delafossite AgInO2 (space group R-3m), +0.8% biaxial strain in the (11-20) plane
functional: r2SCAN-L
mean atomic volume: 15.1 Å³/atom
experiment: unstrained AgInO2 (R-3m): volume 14.63 Å³/atom (diffraction)

LuHTeSe (space group Pm, No. 6)
functional: LDA
mean atomic volume: 23.9 Å³/atom

V5Si (space group Cmmm), at 4.5 GPa
functional: HSE06
mean atomic volume: 12.6 Å³/atom

CoIn (space group Pm-3m, No. 221)
functional: PBEsol
mean atomic volume: 14.4 Å³/atom

Ca2Mg3Pd2 (space group C2/m, No. 12), (001)-plane biaxial strain: +1%
functional: PET-OMat-S (machine-learned potential)
mean atomic volume: 23.4 Å³/atom

Ru2CuNi (space group P4mm, No. 99)
functional: MS1
mean atomic volume: 12.3 Å³/atom

Cr3Si-type Nb3Sb
functional: PBEsol
mean atomic volume: 17.9 Å³/atom
experiment: volume 18.19 Å³/atom (diffraction)

SrCdO2 (space group P4/mmm, No. 123)
functional: MS-PBEl
mean atomic volume: 16.4 Å³/atom

LaIrZn (space group P-6m2, No. 187), +1.6% [1-100] uniaxial strain
functional: r2SCAN
mean atomic volume: 22.0 Å³/atom

PdInSn (space group P4_2/mmc, No. 131)
functional: HSE06
mean atomic volume: 22.2 Å³/atom

niobium(IV) fluoride (NbF4) (space group I4/mmm, No. 139), +1% [100] uniaxial strain
functional: rVV10
mean atomic volume: 13.5 Å³/atom

La2Ni8SiGe (space group Immm, No. 71)
functional: r2SCAN
mean atomic volume: 14.3 Å³/atom

SrPbN2 (space group I-42d, No. 122)
functional: HSE06
mean atomic volume: 18.3 Å³/atom

In2GaAl3Sb6 (space group P3m1)
functional: PBEsol
mean atomic volume: 30.8 Å³/atom

Sc4C2SSe (space group P-6m2, No. 187)
functional: HSE12
mean atomic volume: 15.7 Å³/atom

Hg4Zn2S3Se3 (space group P3m1, No. 156), (0001)-plane biaxial strain: -1.5%
functional: HSE06
mean atomic volume: 25.1 Å³/atom